Simulation summary

Formula; Space group; System; Method; Remark; Calculated smallest direct gap [eV]; experiment
Ga2AlB2As5; Cm; (010) surface, 7.4 Å film; TM; -; 0.915; -
TaMnFeSn; F-43m; -; HISS; -; 2.818; -
InAl2N3; Imm2; (010) surface, 14.6 Å film; HISS; -; 3.493; -
Ca3STe2; P63/mmc; (10-10) surface, 3.7 Å film; PBEsol+D3(BJ); -; 0.454; -
La2SnI2; P-3m1; sheet, 2 layers; HSE06+D3; -; 0.746; -
Cs2OsO2F4; C2/m; (010) surface, 12.6 Å film; HSEsol+SOC; -; 2.702; -
BiInS3; Pnma; (001) surface, 6.5 Å film; HSE06; -; 2.914; BiInS3 (Pnma): band gap = 1.3 eV (film, 500 nm, optical absorption)
SnGe3Se3Te; R3m; (11-20) surface, 4.0 Å film; PBEsol; -; 0.930; -
Ga2AlN3; C222_1; -; HSE06; -; 3.810; Ga2AlN3 (alloy, P63mc): band gap = 4.09 eV (film, photoluminescence peak)
Sc2CF2; P-3m1; sheet, 1 layer; HSE12s; -; 2.448; -
TiRhAs; F-43m; (110) surface, 6.2 Å film; HSE06; -; 0.293; -
SrCuBi; P6_3/mmc; (11-20) surface, 9.2 Å film; HSE12; -; 1.129; -
InGaAsSb; P2221; (110) surface, 4.3 Å film; PBEsol+D3(BJ); -; 1.294; -
In4PAsSb2; P3m1; (11-20) surface, 8.8 Å film; HSE06; -; 1.558; -
Pb3S2Te; C2/c; (010) surface, 13.0 Å film; HSE06; -; 1.486; -
SrS3; Aea2; (100) surface, 13.5 Å film; HISS; -; 2.687; -
CdZn2Se3; P2_1/m; sheet, 1 layer; HSE06+D3; -; 3.193; -
Ga3AlPAs3; P3m1; (11-20) surface, 5.9 Å film; HISS+SOC; -; 1.804; -
BaAu2SnS4; I222; (010) surface, 3.8 Å film; MS0; -; 2.523; -
La2Pt2SbP; P3m1; (11-20) surface, 8.8 Å film; r2SCAN; -; 0.231; -
WSTe; R3m; sheet, 1 layer; HSE06+D3; -; 2.154; -
Cs2PbBr4; C2/m; -; LDA; -; 2.797; -
Rb2KRhCl6; P-3m1; -; vdW-DF-cx; -; 1.830; -
palladium(II) selenite (PdSeO3); C2/m; sheet, 3 layers; optB86b-vdW; -; 0.499; -
SnTeS4; Pmn2_1; -; TPSS; -; 1.126; -
CaTiN2; Pmmn; (100) surface, 7.2 Å film; HISS; -; 3.481; -
ordered WSe1.5Te0.5; Pm; sheet, 1 layer; HSE12s; -; 0.474; -
HfSnSe2Te2; C2/m; (010) surface, 7.7 Å film; HSE06; -; 0.279; -
SrS2O6; R3; sheet, 2 layers; N12-SX; doubtful: the cells may differ in a second way, such as a distortion that only some of them made, so their differences needn't come from the stated change; 7.577; -
HgZn3SSe3; Cm; (010) surface, 10.0 Å film; PBEsol; -; 1.331; -
Ba4BiI5; Immm; -; HSE12s; -; 1.783; -
lanthanum orthotantalate (LaTaO4); I4_1/a; (001) surface, 5.7 Å film; N12-SX; -; 6.136; -